Simulation summary

## Ge10SiC (Cm), under 1 GPa
PBEsol results
calculated band-gap energy: 0.00 eV

## Sr2Pt3LiSb4 (P-4m2)
WC results
calculated band-gap energy: 0.00 eV

## HfTiNbSn (P4mm), biaxially strained by -0.8% in the (001) plane
HSE06 results
calculated band-gap energy: 0.00 eV

## ordered Hf0.8Ti0.2SSe (P3m1), biaxially strained by -1% in the (0001) plane
r²SCANh results
remark: doubtful: the run may have ended in a false, metastable or unconverged electronic or spin state
calculated band-gap energy: 0.79 eV

## BeZn3S3Se (P3m1)
PBEsol results
calculated band-gap energy: 2.37 eV

## Ca2GeS4 (P2_1/m)
HSE06 results
calculated band-gap energy: 3.31 eV

## Zr2NiAu (Pmc2_1)
HSE06 results
calculated band-gap energy: 0.00 eV

## BaMgCu (P4/nmm)
HSE06 results
calculated band-gap energy: 0.00 eV

## Co5Ni3 (Cmmm), +2.25% uniaxial strain along [100]
r2SCAN results
calculated band-gap energy: 0.00 eV

## Sn3S2Se (C2/c)
WC results
calculated band-gap energy: 0.00 eV

## Ba2OHI (C2/m)
r²SCAN50 results
calculated band-gap energy: 6.82 eV

## Fe6GaSn (P-6m2)
N12 results
calculated band-gap energy: 0.00 eV

## Na2InBiI6 (R3), biaxially strained by -0.5% in the (0001) plane
B3PW91 results
calculated band-gap energy: 2.64 eV

## MoSe2 (molybdenum(IV) selenide) (P-6m2), under 2 GPa
HSE06+D3 results
calculated band-gap energy: 1.33 eV
experiment: MoSe2 (P63/mmc) at ambient pressure: band gap = 1.1 eV (indirect)

## In2Al4PSb5 (Cm), -3.6% biaxial strain in the (001) plane
r2SCAN results
calculated band-gap energy: 0.69 eV

## I (elemental iodine) (I4/mmm)
HSE06 results
calculated band-gap energy: 0.00 eV
experiment: I (Cmce): band gap = 1.3 eV